{"compound": "α-Mg2SiO4", "method": "r2SCAN0", "theoretical Eg^dir [eV]": 8.07, "measured": "optical gap 8.4 eV (optical absorption and reflectivity)"}
{"compound": "β-MgMoO4", "space_group": "No. 12", "method": "HSEsol", "a [Å]": 10.220, "lattice constant b [Å]": 9.214, "lattice parameter c [Å]": 6.990, "lattice angle β [deg]": 107.09}
{"compound": "SrHI3O9", "space_group": "P21/c", "method": "DFT (r2SCAN)", "formation enthalpy [eV per atom]": -0.91}
{"compound": "1:2 ordered perovskite Ba3MgTa2O9", "method": "hybrid DFT (HSE06)", "formation enthalpy [eV per atom]": -3.12}
{"compound": "PrH2", "space_group": "Fm-3m", "method": "optB86b-vdW", "formation enthalpy [eV per atom]": -0.66, "measured": "formation enthalpy -200 kJ/mol (single crystal, 298 K)"}
{"compound": "YPtSb", "space_group": "No. 216", "method": "r2SCAN+rVV10", "formation enthalpy [eV per atom]": -1.34}
{"compound": "cubic Laves phase CaAl2", "method": "PET-MAD, Reuss's bound at 300 K, on a structure that the potential relaxed and DFT didn't", "bulk modulus K [GPa]": 53, "measured": "bulk modulus 47 GPa"}
{"compound": "scheelite-type BaWO4", "space_group": "I41/a", "method": "HSE06+D3", "highest zone-center phonon frequency with LO-TO splitting [cm⁻¹]": 967}
{"compound": "beta-LiGaO2", "method": "BLYP", "static dielectric constant κ": 7.5, "measured": "static permittivity 8.5 (for longitudinal-wave transducer element)"}
{"compound": "cubic BaZrO3", "space_group": "Pm-3m", "method": "r2SCAN+D3", "formation enthalpy [eV per atom]": -3.64, "measured": "formation enthalpy -1779.4 kJ/mol"}
{"compound": "wurtzite ZnS", "method": "OFR2", "bulk modulus K [GPa]": 80, "measured": "bulk modulus 76.4 GPa (single crystal)"}
{"compound": "rock-salt SrSe", "space_group": "Fm-3m", "method": "BEEF-vdW", "elastic stiffness c33 [GPa]": 88.4, "elastic stiffness c44 [GPa]": 21.4, "elastic stiffness c66 [GPa]": 21.4}
{"compound": "A15 Nb3Au", "method": "r2SCANh", "spin moment of niobium [μ_B]": 0.29}
{"compound": "orthorhombic LaInO3", "space_group": "Pnma", "method": "rVV10", "formation enthalpy [eV per atom]": -2.69}
{"compound": "hcp Hf", "method": "revPBE+D3", "a [Å]": 3.166, "lattice parameter c [Å]": 5.013, "measured": "a = 3.188, c = 5.042 Å (α, hcp, 273 K)"}
{"compound": "CsCl-type TlBr", "space_group": "Pm-3m", "method": "LAK", "longitudinal sound velocity [km s⁻¹]": 2.29, "transverse sound velocity [km s⁻¹]": 1.14, "Debye temp. [K]": 117, "measured": "longitudinal speed of sound 2.13 km/s (298 K), transverse speed of sound 1.096 km/s (CsCl type, single crystal, 298 K, Hill average of single-crystal constants, ultrasonic pulse), Debye temperature 115 K (from elastic constants)"}
{"compound": "Ba2ZnV2O8", "space_group": "No. 14", "method": "SCAN", "a [Å]": 7.921, "lattice constant b [Å]": 16.139, "lattice parameter c [Å]": 6.141, "lattice angle β [deg]": 90.47}
{"compound": "chalcopyrite LiInTe2", "space_group": "No. 122", "method": "DFT-PBEsol", "volume [Å³/atom]": 32.8}
{"compound": "θ-CuAl2", "space_group": "I4/mcm", "method": "PBE0", "a [Å]": 6.083, "lattice parameter c [Å]": 4.763, "measured": "a = 6.04, c = 4.86 Å (Fe2B type)"}
{"compound": "cubic Laves phase GdRh2", "method": "r2SCAN+D4", "spin moment of gadolinium [μ_B]": 7.12}
{"compound": "KNb3O8", "space_group": "Cmcm", "method": "DFT-PBEsol", "remark": "the highest of several in any direction", "ωLO(Γ) [cm⁻¹]": 982}
{"compound": "defect chalcopyrite CdGa2S4", "system": "using the r²SCAN-relaxed structure", "method": "mTASK", "theoretical band-gap energy [eV]": 4.01, "measured": "band gap 3.44 eV (298 K, direct; nature of gap disputed, absorption)"}
{"compound": "NiO", "space_group": "No. 225", "system": "at the r2SCAN+U geometry", "method": "HLE17", "theoretical band-gap energy [eV]": 2.22, "measured": "band gap 4.2 eV (probably optical gap)"}
{"compound": "AlAs", "method": "PET-MAD (a learned potential that was trained on r2SCAN), at its own relaxed structure and not DFT's", "formation enthalpy [eV per atom]": -0.61, "measured": "formation enthalpy -29 kcal/mol"}
{"compound": "Ce3Ga3Ge2O10S3", "space_group": "P-62c", "system": "on the r2SCAN structure", "method": "LC-ωPBE", "theoretical band-gap energy [eV]": 8.93}
{"compound": "BaMn2Sb2", "space_group": "I4/mmm", "method": "BEEF-vdW", "remark": "in its own antiferromagnetic order", "total magnetic moment per atom [Bohr magnetons per atom]": 0.00}
{"compound": "CuSO4·5H2O", "space_group": "No. 2", "method": "r2SCANh", "a [Å]": 5.952, "lattice constant b [Å]": 6.035, "lattice parameter c [Å]": 10.666, "unit-cell parameter α [deg]": 77.32, "lattice angle β [deg]": 82.38, "unit-cell parameter γ [deg]": 72.68, "measured": "a = 5.968, b = 6.096, c = 10.637 Å (single crystal, 100 K, single-crystal X-ray diffraction, on the paper's own axes)"}
{"compound": "Ba4Ge3S9Cl2", "space_group": "No. 173", "method": "BLYP", "volume [Å³/atom]": 31.6, "measured": "volume 27.96 Å³/atom (293 K, diffraction)"}
{"compound": "spinel CdCr2S4", "space_group": "Fd-3m", "method": "MS2", "a [Å]": 10.273, "measured": "a = 10.21 Å (spinel)"}
{"compound": "chalcopyrite CdSnAs2", "space_group": "No. 122", "method": "SCAN", "a [Å]": 6.127, "lattice parameter c [Å]": 12.026, "measured": "a = 6.092 Å (chalcopyrite, X-ray diffraction)"}
{"compound": "GaP", "system": "using the r²SCAN-relaxed structure", "method": "r2SCAN with independent particles and G0W0's gap, at long wavelengths", "real part of the refractive index": 2.95, "double refraction": 0.000, "measured": "refractive index 3.2 (optical region)"}
{"compound": "full-Heusler Co2MnSi", "method": "r2SCAN+D4", "volume [Å³/atom]": 10.8, "measured": "volume 11.09 Å³/atom (diffraction)"}